{"compound": "FeTcO₄", "space_group": "C2/m, no. 12", "method": "r2SCAN+U", "volume [Å³/atom]": 10.5}
{"compound": "zirconium dioxide", "space_group": "I4/mmm, no. 139", "measured": "ZrO2 (P21/c): volume = 11.88 Å³/atom (diffraction)", "method": "PBE", "volume [Å³/atom]": 22.5}